First-principles data

Task: estimate the PET-OMat-S+D3(BJ) (machine-learned potential) result for chalcopyrite zinc silicon nitride.
Answer: volume 10 Å^3/atom

Task: estimate the HISS result for a sheet of Hf2S3Se (P21/m) (1 layer).
Answer: calculated direct gap Eg,dir 2.139 eV

Task: estimate the r²SCAN result for a (001)-oriented surface of NdP5 (P2_1/m, #11) (5.2 Å thick film).
Answer: EA 4.4 eV

Q: What does r²SCAN give for W3Ta3SiGe2 (P-6, #174)?
A: The E_form is -0.2 eV atom⁻¹.

Q: What does PBEsol give for a cobalt dopant on an iron site in IrFeHf2 (Fm-3m, #225) (substitution level 1/8)?
A: The density of states within about 0.4 eV of the Fermi energy is 0.583 states/eV per atom, the spin polarisation near the Fermi level is 30.59 %, the cell spin magnetic moment is 8.145 Bohr magnetons and the largest atomic spin magnetic moment is 1.257 Bohr magnetons.

Q: What does SevenNet-l3i5 (machine-learned potential) give for Cd2BaCs2O4 (C2/m, #12)?
A: The volume is 24 Å^3/atom.

Q: What does r²SCAN give for neutral lead on the selenium site (site 1 of 4) in SnPb6Se7 (C2/m, #12) (supercell size: 42 atoms)?
A: The average outward displacement of the defect's nearest neighbors is 0.054 Å and the maximum host-atom displacement is 0.073 Å.

Q: What does HSE06 give for a neutral Zn vacancy in MgCd2ZnSe4 (P-42m) (32-atom cell)?
A: The calculated largest energy gap near the Fermi level is 2.114 eV and the calculated highest occupied to lowest unoccupied eigenvalue gap is 0.000 eV.

Task: estimate the HSE06 result for a (110)-oriented surface of CrW2 (I4/mmm, #139) (10.8 Å thick film).
Answer: calculated E_gap 0.0 eV

Q: What does r2SCAN+rVV10 give for W2O3I4 (C2/m, #12)?
A: The a is 15.05 Å, the b lattice parameter is 7.511 Å, the c-axis length is 9.348 Å, the density ρ is 6.602 g/cm^3, the average nearest-neighbor distance is 2.266 Å and the conventional unit cell angle β is 118.5 degrees.
In the lab, it shows b = 7.488 Å (single crystal, 100 K, single-crystal X-ray diffraction, on the paper's own axes).

Q: What does r²SCAN give for a (11-20)-oriented surface of TlYSSe (P6_3mc, #186) (6.0 Å thick film)?
A: The surface energy is 0.7 J/m2.

Q: What does PBEsol give for a neutral vacancy on the nickel sublattice in NiRu2Mo3 (P-6m2, #187) (54-site supercell, all Δμ = 0 relative to the elemental phases)?
A: The E_f is 2.1 eV.

Task: estimate the optB88-vdW result for a cadmium dopant on a magnesium site in BiHfMg (I4/mmm, #139) (25% Cd doping).
Answer: density of states within about 0.4 eV of the Fermi energy 0.440 states/eV per atom

Q: What does r²SCAN give for a phosphorus dopant on a selenium site (3-fold site) in Mo6SrSe8 (R-3, #148) (substitution level 1/16)?
A: The ΔE_sub is 1.2 eV.

Q: What does PBEsol give for the (110) surface of DyS (Fm-3m) (7.8 Å film) (remark: not the ground state; doubtful: the run may have ended in a false, metastable or unconverged electronic or spin state)?
A: The work function is 2.7 eV.

Task: estimate the r²SCAN result for the (110) surface of V8Au (I4/mmm) (18.8 Å film).
Answer: work function 4.7 eV

Task: estimate the MS-PBEl result for neutral nickel on the sulfur site in NiAgSO4F (P-1, #2) (32-site supercell, all Δμ = 0 relative to the elemental phases) (remark: doubtful: it includes the strain energy of another functional's geometry).
Answer: E_f 4.8 eV

Q: What does r2SCAN+D3(BJ)-ATM give for neutral interstitial yttrium in Mo2YSi2C (P4/mmm, #123) (supercell size: 48 atoms)?
A: The density of states within about 0.4 eV of the Fermi energy is 0.497 states/eV per atom.

Task: estimate the PBEsol result for a neutral vacancy on the copper sublattice in CuAgFeO4 (Imma, #74) (supercell size: 28 atoms).
Answer: average outward displacement of the defect's nearest neighbors 0.323 Å and maximum host-atom displacement 0.413 Å

Q: What does r2SCAN+D4 give for SrSO3 (strontium sulfite) (P2_1/m, #11)?
A: The calculated direct gap Eg,dir is 4.994 eV.

Task: estimate the HSE06 result for Ti3SiC (Pnma, #62).
Answer: calculated E_gap 0.0 eV

Task: estimate the LAK result for a tin dopant on a germanium site in Ge2As2Te5 (P-3m1, #164) (substitution level 1/8) (remark: doubtful: it includes the strain energy of another functional's geometry).
Answer: ΔE_sub -0.4 eV

Q: What does HSE06 give for ReCrSc2CSi2 (P1, #1)?
A: The volume is 15 Å^3/atom.

Task: estimate the r²SCAN result for a (11-20)-oriented surface of NbHfVC3 (P3m1, #156) (4.7 Å thick film).
Answer: work function 3.9 eV